## GeSc₂Te₄ (C2/m)
the study of doping limits (r²SCAN, against HSE06's band edges) results
n-type doping limit below the conduction band minimum: 0.68 eV
E_pin(p-type) − E_VBM: 0.40 eV

## Y12Ag5In (Immm)
r²SCAN results
E_f: -0.23 eV per atom

## Ag₂MgSiTe₄ (I4̄), elements: metals
r²SCAN+rVV10 results
minimum anti-site pair energy: 0.21 eV

## Co₂Hf₃In₃ (P6̄2m)
r²SCAN results
E_f: -0.34 eV per atom

## SeTe₇Zn₈ (P4̄2m)
derived from a search for surface states (r²SCAN+rVV10) results
remark: may differ on a face or cut of like energy
surface-to-bulk band gap ratio (semilocal DFT): 100 %

## D022 NbPd₃ (I4/mmm)
LDA results
shear modulus μ: 100 GPa
elastic modulus (E): 265 GPa

## GeSiTi (Cmcm), (0 1 0) face
r²SCAN results
adsorption energy of the undissociated H₂O molecule with the r²SCAN meta-GGA: -0.28 eV

## B₂SiV₅ T2 phase
r²SCAN results
E_f: -0.76 eV per atom

## AsPd₅Sm (P4/mmm), (0 0 1) face
BEEF-vdW, on RPBE's structures results
E_ads(O) from BEEF-vdW: 1.29 eV
adsorption energy ΔE_ads of CO calculated with the BEEF-vdW functional: -0.84 eV
oxygen adsorption energy minus CO adsorption energy calculated with the BEEF-vdW functional: 2.13 eV

## Sr6La2Al5Ta3O24 (R-3m)
HSE results
calculated band-gap energy: 5.09 eV

## Ca₂ClNiO₃ (P4/nmm)
r²SCAN+U+rVV10 results
DOS at the Fermi level: 0.15 per eV per atom

## Pd4Cu3Sb (P4/mmm), (312) surface
r²SCAN+rVV10 results
WF: 4.70 eV

## cubic perovskite barium metaplumbate
r²SCAN+rVV10 results
calculated band-gap energy: 0.00 eV

## CF₂GdKO₃ (Fddd)
PBEsol, at the ground state's structure results
estimated energy of the trivalent cerium 5d state below the bottom of the conduction band: 0.85 eV

## BaO₆TeZr (P3̄1c)
r²SCAN results
ρ: 5.15 g/cm3
decomposition energy ΔE_d (compound minus competing phases): 12 meV per atom
cohesive energy of the solid: 5.54 eV per atom

## FeGdSi (P4/nmm)
r²SCAN results
ρ: 7.45 g/cm3
cohesive energy of the solid: 4.91 eV per atom

## MoNTa (P4/nmm), (0 0 1) face
the study of adsorption in BEEF-vdW (on RPBE's structures) results
σ_BEEF-vdW(ΔE_ads(O)): 0.40 eV

## LiPd2Sn (Fm-3m), (221) surface
r²SCAN results
WF: 3.90 eV

## NdThCo4 (R3m)
r²SCAN results
bulk modulus B: 97 GPa

## F₃Ge (Fm3̄m)
r²SCAN results
bulk modulus B: 70 GPa

## Ba₂Bi₂O₅ (P2₁/c), (1 0 0) face
r²SCAN results
E_surf: 0.31 J/m2

## chalcopyrite MgP₂Sn, (1 1 0) face, sites: 1
the study of adsorption in the RPA (on RPBE's orbitals and r²SCAN+rVV10's structures) results
adsorption energy of CO in the random phase approximation: -0.17 eV

## CdPd₄Si₂ (P4₂/mnm)
r²SCAN results
E_f: -0.47 eV per atom

## TiO2 (P-3m1)
HSE results
average volume per atom: 14.0 Å³/atom
experiment: TiO2 (P42/mnm): volume 10.41 Å³/atom (diffraction)

## EuOBr (europium oxybromide) (P4/nmm)
r²SCAN results
average volume per atom: 21.6 Å³/atom
experiment: volume 20.57 Å³/atom (diffraction)

## BaS₈Zr₄ (R3̄m)
r²SCAN+rVV10 results
ρ: 3.64 g/cm3
decomposition energy ΔE_d (compound minus competing phases): 22 meV per atom
cohesive energy of the solid: 5.84 eV per atom
DOS at the Fermi level: 0.37 per eV per atom

## TaVW (Imma), (0 1 0) face
r²SCAN results
E_surf: 3.48 J/m2

## Al₂La₃Sn₂ (Immm), (0 0 1) face
GGA-PBEsol results
WF: 2.30 eV

## Au₂Bi₂Cs (P2₁/m)
HSE06 with spin-orbit coupling results
E_g(HSE06) − E_g(HSE06+SOC): 0.00 eV

## Na2ZrO3 (C2/m), no spin
r²SCAN results
calculated direct band gap: 5.06 eV

## Ga₃O₇SmSr (Cmm2)
HSE results
remark: 4f moments left out
magnetization M: 0.00 μ_B/atom

## 3R-NbSe2 (R3m)
r²SCAN+rVV10 results
ρ: 6.17 g/cm3
decomposition energy ΔE_d (compound minus competing phases): -47 meV per atom
cohesive energy of the solid: 5.07 eV per atom
DOS at the Fermi level: 0.36 per eV per atom
experiment: NbSe2 (2H, P63/mmc): density 6.3 g/cm³